Computed values

With PET-OMAD-S+D3(BJ) (machine-learned potential), we obtain for rhombohedral ordered In0.75Ga0.25P0.25As0.75 [#160] (-1.5% strain applied along the [11-20] axis) a mean atomic volume of 25.2 Å³ per atom. With DFT-PBEsol, we obtain for hexagonal InAl3C3 [#187] (-1.5% strain applied along the [1-100] axis) a mean atomic volume of 13.5 Å³ per atom. Calculations on trigonal LaAlO3 [#156] with DFT-r2SCAN yield a mean atomic volume of 13.5 Å³ per atom. In experiments on LaAlO3 (Pm-3m), the volume is 11.08 Å³/atom (diffraction). Calculations on hexagonal WTaTe4 [#187] with rev-vdW-DF2 yield a mean atomic volume of 26.2 Å³ per atom.